First-principles data

Si7C in Pmm2, -2.4% uniaxial strain along [100] by WC -> strain energy per atom 4.778 meV per atom, uniaxial normal stress (compression negative) -3.721 GPa
Mg2Zn3Se3S2 in Cm, no. 8 by PBEsol -> E_f -0.94 eV/atom
IrAgCu6 in P4/mmm, no. 123 by r²SCAN -> electronic DOS in a window of about ±0.2 eV centered on the Fermi energy 0.456 states/eV per atom
Ag3In in P63/mmc, no. 194 by r²SCAN -> intrinsic resistivity at 300 K 6.3 μΩ·cm
Hg4S3Te in R3m, no. 160 by PBEsol -> bulk modulus K 53 GPa
AgCuS in P63/mmc, no. 194, fixed NaCuS cell by r²SCAN -> electronic DOS in a window of about ±0.2 eV centered on the Fermi energy 0.060 states/eV per atom
La3Fe6SiGe2 in C2/m, no. 12 by PBEsol+DMFT -> largest persistent d-electron local moment in the paramagnet 1.278 μB, largest equal-time local magnetic moment of any d shell 2.084 μB, quasiparticle mass enhancement 1/Z 3.157
Heusler TiCo2Al by r2SCAN+SOC -> electronic DOS in a window of about ±0.2 eV centered on the Fermi energy 0.295 states/eV per atom, maximum local spin moment 0.810 μB, highest atom-resolved orbital moment mL in absolute value 0.017 μB [experimental value: ordered moment = 0.35 μB (for Co)]
CuRh3 in P4/mmm by r²SCAN -> electronic DOS in a window of about ±0.2 eV centered on the Fermi energy 0.988 states/eV per atom, average vF 3.991 10⁵ m/s, orientationally averaged unscreened plasma frequency 6.551 eV, Drude ħω_p (ab-plane component) 6.934 eV, intraband plasma frequency ωp (E ∥ c) 5.709 eV, direction-averaged resistivity scaling figure of merit (ρ0λ) 6.186 10⁻¹⁶ Ω m²
Mg4Se3O in P-43m, no. 215, fixed Mg4Te3O cell by r²SCAN -> lowest zone-center optical phonon frequency (negative if imaginary) 101.4 cm^-1
Cd2Sc3InO8 in R-3m, no. 166, -3.6% equibiaxial strain in (0001) by PBEsol -> lowest zone-center optical phonon frequency (negative if imaginary) 78.81 cm^-1, average high-frequency dielectric constant 4.668, zero-frequency electronic refractive index (directional average) 2.160, linear birefringence (e-ray index minus o-ray index) 0.086
MnNi7 in Fm-3m, no. 225, -1.5% equibiaxial strain in (001) by r²SCAN -> electronic DOS in a window of about ±0.2 eV centered on the Fermi energy 0.892 states/eV per atom, spin polarization near the Fermi level -68.80 %, maximum local spin moment 3.551 μB, strain energy per atom 4.093 meV per atom, average in-plane stress (tensile positive) -4.340 GPa
CsLi2TeCl in I4mm, no. 107 by LDA (remark: doubtful) -> electron effective mass 0.40 m₀
Zr4PdZn in Cmmm, no. 65 by optPBE-vdW -> volume per atom 20.5 A^3/atom
PdPt5Cu2 in I4/mmm, no. 139 by r²SCAN -> density ρ 17.52 g/cc, avg. NN distance rNN 2.666 Å, unit-cell parameter a 3.883 Å, unit-cell parameter c 15.20 Å, mean Pt–neighbor distance (12 nearest neighbors) 2.737 Å, mean Pd–neighbor distance (12 nearest neighbors) 2.777 Å
BaSrFe2N6 in Fm-3m by WC (remark: doubtful: it includes the strain energy of another functional's geometry) -> E_f 0.34 eV/atom
Na6OPo2 in P-3m1, no. 164 by r²SCAN -> electron effective mass 0.16 m₀
BaCaSbF in P4/nmm, on the lattice of BaCaAsF by SevenNet-l3i5+D3(BJ) (machine-learned potential) -> lowest zone-center optical phonon frequency (negative if imaginary) 54.89 cm^-1
YGa4AlAs6 in P3m1, no. 156 by PBEsol -> E_f -0.38 eV/atom
ScHfP2 in R-3m, no. 166 by r²SCAN -> E_f -1.59 eV/atom
Cu3Sc2InO6 in C2/m, no. 12 by r²SCAN (remark: doubtful: two programs disagree under PBEsol) -> hole effective mass (harmonic mean over directions) 2.588 m₀
Mg4TaNbN6 in C2, no. 5 by PBEsol -> hole effective mass (harmonic mean over directions) 0.507 m₀, Voigt–Reuss–Hill shear modulus 139.8 GPa, modulus of elasticity (Hill average) 337.7 GPa, highest Γ-point phonon frequency of the simulation cell 707.4 cm^-1, Hill-averaged Poisson ratio 0.208, polycrystalline longitudinal sound velocity 7.883 km s⁻¹
MoIrGe in F-43m, no. 216 by PET-MAD-S 1.6 (machine-learned potential) -> bulk modulus K 167 GPa
PtAu2Al in I4/mcm by optB88-vdW -> electronic DOS in a window of about ±0.4 eV centered on the Fermi energy 0.371 states/eV per atom